First-principles data

| compound | space group | case | functional | remark | result | lab value |
|---|---|---|---|---|---|---|
| K$_{2}$AuBr$_{2}$Cl$_{2}$ | Cmmm | (001) plane strained biaxially by -1.5% | optB86b-vdW | - | DOS near E$_{F}$ (about ±0.2 eV) 0.409 states/eV per atom; total energy per atom referenced to zero strain 1.942 meV atom⁻¹; mean biaxial stress (tension positive) -0.630 GPa | - |
| indium gallium arsenide (InGa$_{6}$As$_{7}$) | I$\bar{4}$m2 | - | r2SCAN meta-GGA | - | cell length a 4.050 angstrom; c 40.16 angstrom; density 5.333 g/cc; mean NN distance 2.471 angstrom | - |
| Cd$_{2}$SnSiN$_{4}$ | I$\bar{4}$ | in the Zn$_{2}$SnSiN$_{4}$ lattice | HSE06 hybrid DFT | - | calculated direct band gap 2.675 eV | - |
| HRhS$_{2}$ | Pmn2$_{1}$ | (010) plane strained biaxially by -2% | BEEF-vdW | without LO-TO splitting | highest optical phonon frequency at Γ 2583 cm⁻¹ | - |
| intermetallic MgSrPdAg | R3m | - | DFT (PBEsol) | - | C$_{13}$ 23.09 GPa; C$_{33}$ 56.96 GPa; C$_{44}$ 19.05 GPa; directionally averaged bare plasma frequency 5.116 eV; in-plane Drude plasma frequency 5.554 eV; unscreened plasma frequency along c 4.101 eV | - |
| Ir$_{4}$P$_{4}$Te$_{3}$S | R3 | - | MGGAC | - | calculated direct band gap 2.038 eV | - |
| ilmenite-type MgGeO$_{3}$ | R$\bar{3}$ | (10$\bar{1}$0) plane strained biaxially by -3% | HSE06 hybrid DFT | without LO-TO splitting | highest optical phonon frequency at Γ 770 cm⁻¹ | unstrained MgGeO3 (R-3): highest zone-centre phonon 722 cm⁻¹ (powder, Raman and infrared spectroscopy) |
| NiSn2 | Fm-3m | - | DFT (PBEsol) | - | lowest zone-center optical phonon frequency (negative if imaginary) 146.9 cm⁻¹; electron-phonon interaction constant lambda 0.269; electronic mean free path ℓ at 300 K 14.39 nm | - |
| Au$_{3}$Ga$_{3}$S$_{3}$Te$_{2}$Se | P31m | - | rVV10 | without LO-TO splitting | highest optical phonon frequency at Γ 289 cm⁻¹ | - |
| intermetallic CaScCu$_{2}$Ga$_{2}$ | P$\bar{3}$m1 | - | r2SCAN meta-GGA | - | electron-phonon resistivity at 300 K 17.5 μΩ cm | - |
| BaPtInSn2 | Imm2 | -0.8% biaxial strain in the (001) plane | SG4 | - | mean atomic volume 26.0 A^3/atom | - |
| cesium cadmium oxide (Cs$_{2}$CdO$_{2}$) | I4/mmm | in the Rb$_{2}$CdO$_{2}$ lattice | M11 | - | calculated energy gap 7.89 eV | - |